{"formula": "OsSbTe", "sg": "P21/c", "xc": "HSE06 hybrid DFT", "calculated widest DOS gap near the Fermi level EF [eV]": 1.463, "calculated HOMO-LUMO gap [eV]": 1.463}
{"formula": "Cu2HgSnSe4", "sg": "Pmn21", "xc": "CAM-B3LYP", "calculated widest DOS gap near the Fermi level EF [eV]": 2.619, "calculated HOMO-LUMO gap [eV]": 2.619, "expt.": "Cu2HgSnSe4 (tetragonal, I-42m): band gap = 0.17 eV"}
{"formula": "Ga3Al2BAs6", "sg": "P3m1", "xc": "HSE06 hybrid DFT", "calculated widest DOS gap near the Fermi level EF [eV]": 0.797, "calculated HOMO-LUMO gap [eV]": 0.797}
{"formula": "palmierite-type Nb2Ba3O8", "sg": "R-3m", "case": "Sc-for-Nb substitution, 1 out of 4", "xc": "RS-DDH", "calculated widest DOS gap near the Fermi level EF [eV]": 3.987, "calculated HOMO-LUMO gap [eV]": 1.844, "total spin magnetic moment of the cell [μ_B]": 2, "largest atomic spin magnetic moment [μ_B]": 0.592}
{"formula": "Sr2CuSi2O7", "sg": "P-421m", "case": "Bi substituting for Cu, 1 in 4", "xc": "MS1", "calculated widest DOS gap near the Fermi level EF [eV]": 1.262, "calculated HOMO-LUMO gap [eV]": 0.000}
{"formula": "delafossite CuLaO2", "case": "Er-for-La substitution, 1 out of 13", "xc": "DD-r2SCANH", "remark": "doubtful: the step to a band edge, which was taken from another method's bands, may not hold here", "calculated widest DOS gap near the Fermi level EF [eV]": 4.828, "calculated HOMO-LUMO gap [eV]": 4.828}
{"formula": "β-magnesium molybdate", "case": "Zr-for-Mo substitution (site 1 of 2), 1 out of 4", "xc": "HSEsol", "calculated widest DOS gap near the Fermi level EF [eV]": 2.240, "calculated HOMO-LUMO gap [eV]": 2.001, "total spin magnetic moment of the cell [μ_B]": 2, "largest atomic spin magnetic moment [μ_B]": 0.822, "expt.": "MgMoO4 (C2/m): optical gap = 4.97 eV (the energy at which the edge's Urbach tails converge, from 100 to 500 K, by optical absorption, on a single crystal)"}
{"formula": "ordered In0.2Ga0.8N", "sg": "Imm2", "case": "neutral H interstitial defect, 30-site supercell", "xc": "HSE06 hybrid DFT", "calculated widest DOS gap near the Fermi level EF [eV]": 1.837, "calculated HOMO-LUMO gap [eV]": 0.000, "expt.": "In0.2Ga0.8N (alloy, P63mc): band gap = 2.58 eV (film, 51 nm, band-edge photoluminescence peak)"}
{"formula": "calcium metasilicate-walstromite", "case": "S-for-O substitution (site 1 of 9), 1 out of 36", "xc": "evGW0@r2SCAN", "calculated widest DOS gap near the Fermi level EF [eV]": 7.040, "calculated HOMO-LUMO gap [eV]": 7.040}
{"formula": "V2Bi4O11", "sg": "P-1", "case": "neutral vanadium antisite on the Bi site (site 2 of 2), 34-site supercell", "xc": "Hartree-Fock", "calculated widest DOS gap near the Fermi level EF [eV]": 10.78, "calculated HOMO-LUMO gap [eV]": 10.78}
{"formula": "Cd6Se5Te", "sg": "Pmm2", "xc": "LAK", "calculated widest DOS gap near the Fermi level EF [eV]": 1.047, "calculated HOMO-LUMO gap [eV]": 1.047}
{"formula": "chalcopyrite copper gallium disulfide", "case": "Rh-for-Cu substitution, 1 out of 8", "xc": "HSE06 hybrid DFT", "remark": "doubtful: the run may have ended in a false, metastable or unconverged electronic or spin state", "calculated widest DOS gap near the Fermi level EF [eV]": 0.652, "calculated HOMO-LUMO gap [eV]": 0.000, "expt.": "undoped CuGaS2 (chalcopyrite, I-42d): band gap = 2.49 eV (direct)"}
{"formula": "YAP (yttrium orthoaluminate)", "case": "Mo-for-Al substitution, 1 out of 8", "xc": "HISS", "calculated widest DOS gap near the Fermi level EF [eV]": 4.334, "calculated HOMO-LUMO gap [eV]": 4.334, "total spin magnetic moment of the cell [μ_B]": 3}
{"formula": "ordered AlP0.25As0.75", "sg": "I-42m", "case": "neutral Al antisite on the P site, 64-site supercell", "xc": "r2SCAN meta-GGA", "calculated widest DOS gap near the Fermi level EF [eV]": 0.427, "calculated HOMO-LUMO gap [eV]": 0.000}
{"formula": "wurtzite indium(III) phosphide", "sg": "P63mc", "case": "As-for-P substitution, 1 out of 18", "xc": "AM05", "calculated widest DOS gap near the Fermi level EF [eV]": 0.579, "calculated HOMO-LUMO gap [eV]": 0.579, "expt.": "InP (wurtzite, P63mc): band gap = 1.49 eV (nanostructure, 10 K, transient Rayleigh scattering)"}
{"formula": "orthorhombic CaGe2O5", "case": "Sn-for-Ge substitution (6-fold site), 1 out of 8", "xc": "DFT-LDA", "calculated widest DOS gap near the Fermi level EF [eV]": 2.951, "calculated HOMO-LUMO gap [eV]": 2.951}
{"formula": "orthorhombic lanthanum tantalate", "case": "Gd-for-La substitution, 1 out of 4", "xc": "B3PW91", "calculated widest DOS gap near the Fermi level EF [eV]": 5.106, "calculated HOMO-LUMO gap [eV]": 5.106, "total spin magnetic moment of the cell [μ_B]": 7, "largest atomic spin magnetic moment [μ_B]": 6.832}
{"formula": "BiSb5Te9", "sg": "P3m1", "xc": "r2SCAN+D3(BJ)", "calculated widest DOS gap near the Fermi level EF [eV]": 0.358, "calculated HOMO-LUMO gap [eV]": 0.358}
{"formula": "Ag2K3RbSb2", "sg": "Pm", "case": "neutral Sb antisite on the Ag site, 32-site supercell", "xc": "HSE06 hybrid DFT", "remark": "doubtful", "calculated widest DOS gap near the Fermi level EF [eV]": 0.381}
{"formula": "GaSc6N7", "sg": "I4/mmm", "case": "Mg-for-Sc substitution (site 1 of 3), x_Mg = 16.7%", "xc": "r2SCAN+D3(BJ)-ATM+SOC", "calculated widest DOS gap near the Fermi level EF [eV]": 0.449, "calculated HOMO-LUMO gap [eV]": 0.000}
{"formula": "SnSi7C8", "sg": "C2", "xc": "HSE06 hybrid DFT", "calculated widest DOS gap near the Fermi level EF [eV]": 2.339, "calculated HOMO-LUMO gap [eV]": 2.339}
{"formula": "LiRb2AsO4", "sg": "Cmc21", "xc": "r2SCAN meta-GGA", "calculated widest DOS gap near the Fermi level EF [eV]": 4.583, "calculated HOMO-LUMO gap [eV]": 4.583}
{"formula": "open-framework Si (Si24)", "sg": "Cmcm", "xc": "revTPSS", "calculated widest DOS gap near the Fermi level EF [eV]": 0.471, "calculated HOMO-LUMO gap [eV]": 0.471, "expt.": "band gap = 1.3 eV (orthorhombic o-Si24 (CAS zeolite type), quasidirect, approximate)"}
{"formula": "cubic cadmium sulphide", "sg": "F-43m", "xc": "DD-RSH-CAM", "calculated widest DOS gap near the Fermi level EF [eV]": 2.437, "calculated HOMO-LUMO gap [eV]": 2.437, "expt.": "band gap = 2.42 eV (sphalerite, 298 K)"}